First-principles data

Crystal; Symmetry; System; measured; Theory; Remark; Volume [Å³/atom]
Co3Al; P4/mmm; -; -; r²SCAN; -; 11.4
SrMgPF; P4/nmm; -; -; SCAN+rVV10; -; 19.5
IrSe2; P42/mnm; -; IrSe2 (Pnma): volume 19.35 Å³/atom (diffraction); LDA; -; 20.2
Ta4Ni; Fmmm; -; -; SOGGA; -; 16.2
C6H6Se4; P21; at 2 GPa; -; r²SCAN+D3(BJ); -; 12.3
TlSbF6; R-3m; started as R-3m; -; r²SCAN; -; 16.5
Mn2CoInN; P4/mmm; -2% biaxial strain in the (001) plane; -; PBEsol; -; 11.0
C3H20N4O10; Fmm2; at 2 GPa; C3H20N4O10 (Fmm2) at ambient pressure: volume 8.10 Å³/atom (diffraction); HSE06+D3(BJ); -; 7.5
Li8Ge; I4/mmm; -; -; LDA; -; 16.6
Na3InCl6; R3; at 3 GPa; -; r²SCAN+SOC; -; 22.7
Ruddlesden-Popper Ba2ZrO4; -; +1% uniaxial strain along [001]; unstrained Ba2ZrO4 (I4/mmm): volume 17.16 Å³/atom (diffraction); PBEsol; -; 16.7
TiMnCo4; F-43m; -1.5% biaxial strain in the (001) plane; -; PBEsol; -; 11.4
PS; C2/c; at 3 GPa; -; BEEF-vdW; -; 21.3
CHN; I4mm; at 4 GPa; -; rVV10; -; 10.0
Ti4CuNi; P4/mmm; at 2 GPa; -; EAM (force field); doubtful: it relaxed to a cell whose proportions differ from the given one's by over 8%; 15.3
V5S8; C2/m; -; -; PBEsol; -; 15.6
Fe5Co2Ni; I4/mmm; -2% biaxial strain in the (001) plane; -; EAM (force field); -; 11.4
BaPbHf2O6; Pmm2; -; -; SevenNet-l3i5 (machine-learned potential); -; 14.7
In2Ga5N6Sb; R3m; -; -; r²SCAN; -; 15.0
O; P42/mnm; -; -; SCAN+rVV10; -; 15.8
Mg2Cd2HgTe5; Cm; +2% biaxial strain in the (001) plane; -; PET-MAD-S 1.6 (machine-learned potential); -; 35.2
ThSnSe3; P21/m; -; -; MACE-MPA-0 (machine-learned potential); -; 28.8
C26H16O2; P21/c; -; volume 10.26 Å³/atom (296 K, diffraction); rVV10; doubtful: the cell isn't fully relaxed; 9.6
Rh2Cu2Zn; R-3m; -; -; HSE06; -; 13.1
LiNbIrAl; P-42m; -; -; PBEsol; -; 14.5
In2Ga2Te3Se3; Cm; -; -; PET-OMat-S+D3(BJ) (machine-learned potential); -; 28.5
Ta8Ru3Cd; P4/mmm; -; -; PBEsol; -; 16.8
Au2MnF6; C2/m; -; -; PBEsol; -; 15.5
Cd5ZnSTe5; P3m1; -; -; r²SCAN; -; 32.4
Rb3K2CuAsP; R-3m; R-3m order with 0% unlike pairs; -; PBEsol; -; 31.0
IrCo2Cu2Al; Imm2; at 6 GPa; -; PET-OMat-S (machine-learned potential); -; 12.2
In2Ga3AlAs6; P1; -; -; r²SCAN; -; 24.6